Calculated properties

Ba2RuNbO6 [P4/mmm], +3% biaxial strain in the (110) plane / MS2 / magnetization M 0.11 μB per atom
TiWCN [P3m1] / DFT-PBE / electronic density of states near the Fermi level (within about 0.2 eV) 0.342 states/eV per atom
MnCo2 [P-3m1] / DFT (LDA) / V/N 9.7 Å3/atom
PdAgCuSb [P3m1] / RPBE (remark: doubtful) / average v_F 7.571 10⁵ m/s
NbZr5N6 [C2/m] / DFT-PBE / mean Nb-site bond distance (CN = 6) 2.284 Å
MgO [Fm-3m] / CHGNet 0.3.0 (machine-learned potential) / bulk elastic modulus 127 GPa; vs expt.: bulk modulus 160 GPa (periclase, single crystal, 298 K, adiabatic)
ilmenite TiFeO3 [R-3] / DFT-PBE / V/N 10.5 Å3/atom; vs expt.: volume 10.53 Å³/atom (diffraction)
Ag2CuIn [P4/mmm], at 16 GPa / SevenNet-0 (machine-learned potential) / V/N 15.5 Å3/atom
YGa2Al3N6 [P3m1], +3% biaxial strain in the (11-20) plane / DFT-PBE / V/N 12.7 Å3/atom
LaRu3Sn2 [P6/mmm] / PET-OMat-S (machine-learned potential) / Hill shear modulus 54.59 GPa / VRH-averaged elastic modulus E 144.0 GPa / single-crystal elastic constant C11 175.6 GPa / single-crystal elastic constant C12 97.44 GPa / single-crystal elastic constant C13 102.2 GPa / single-crystal elastic constant C33 260.6 GPa
FeCo2Ni [P4/mmm] / LAK / electronic density of states near the Fermi level (within about 0.2 eV) 0.625 states/eV per atom / average v_F 4.588 10⁵ m/s / spin polarisation near the Fermi level -64.54 % / largest atomic spin magnetic moment 2.969 μB
β-ZrNCl / DFT (LDA) / directionally averaged hole effective mass (harmonic mean) 0.874 mₑ